Simulation summary

compound; space group; expt.; method; volume [A^3/atom]
Ba4Ta4O11; P4/mmm; -; r²SCAN; 14
Mg2SnSiP4; #82; -; r²SCAN; 23
Li-Ti-Co-Sn compound LiTiCoSn; #216; -; r²SCAN; 14
hexagonal BaTcO3; -; -; r²SCAN; 14
Au-Zn-Ga compound Au2ZnGa2; #164; -; r²SCAN; 18
Fe-Co-Ni compound FeCo3Ni3; #107; -; r²SCAN; 11
calcium niobium oxide Ca2NbO4; #55; -; r2SCANh; 13
scandium selenide ScSe5; #14; -; r²SCAN; 27
Ni6AlSn; P4/mmm; -; r²SCAN; 12
strontium lead oxide Sr4PbO6; #167; -; r2SCANh; 16
rubidium indium sulfide RbIn5S8; #12; -; HSE; 24
Sr2PF; Pmmn; -; r²SCAN; 26
AgHg2InSe4; I-42m; -; r2SCAN+rVV10; 28
Ca2GdTaO6 double perovskite; -; -; r²SCAN; 13
Ti2ReB2; P4/mbm; volume 11.09 Å³/atom (diffraction); GGA-PBEsol; 11
barium bismuth iridium oxide Ba2BiIrO6; #148; -; r²SCAN; 15